Simulation summary

Calculations on monoclinic Ta₂Te₃ in C2/m with rev-vdW-DF2 yield an average volume per atom of 26.3 Å³ per atom. When Ta2Te3 (C2/m) is measured, the volume is 25.83 Å³/atom (diffraction).

With HSE06, we obtain for tetragonal TaMnNiRh in I4̄m2 (+1.5% uniaxial strain along [001]) (remark: doubtful: it relaxed to a cell whose proportions differ from the given one's by over 8%) a total magnetic moment per atom of 0.00 Bohr magnetons per atom.

Calculations on orthorhombic Zn₃GeS₄ in Pmm2 with r²SCAN yield an E_form of -0.67 eV per atom.

With GGA-PBEsol, we obtain for cubic Ni₇Mg in Fm3̄m a density of states N(E) averaged over approximately EF ± 0.2 eV of 1.263 states/eV per atom, a spin polarisation near the Fermi level of -63.28 %, a maximum local spin moment of 0.440 μB, an E_MCA (positive: easy axis, negative: easy plane) of 0.000 meV/atom, a magnetocrystalline anisotropy constant K (K > 0 for an easy axis) of 0.000 MJ/m³ and an orbital moment of the most magnetic element of 0.032 μB.

Calculations on Ta2Ir in I4/mmm (+2% uniaxial strain along [001]) with r²SCAN yield an a-axis length of 2.867 Å, a unit cell dimension c of 12.35 Å, a density of 18.12 g/cm^3, an average nearest-neighbor distance of 2.798 Å, a shortest center-to-vertex distance in the Ir coordination polyhedron of 2.798 Å and a maximum first-shell bond length around iridium of 2.867 Å.

With GGA-PBEsol, we obtain for rhombohedral Sc₂TeS in R3̄m a density of 5.063 g/cm^3, an average nearest-neighbor distance of 2.650 Å, an a-axis length of 3.820 Å, a unit cell dimension c of 19.43 Å and an average of the 3 shortest interatomic distances from the Sc site of 2.549 Å.

With GGA-PBEsol, we obtain for monoclinic Cs₄ZnCdSb₂H₂ in Pm (+0.5% uniaxial strain along [001]) an E(ε) − E(0) of 0.017 meV/atom and a uniaxial stress σ (positive in tension) of 0.058 GPa.

With SevenNet-l3i5 (machine-learned potential), we obtain for monoclinic TaTiSi₃C₅ in Cm an E_form of -0.13 eV per atom.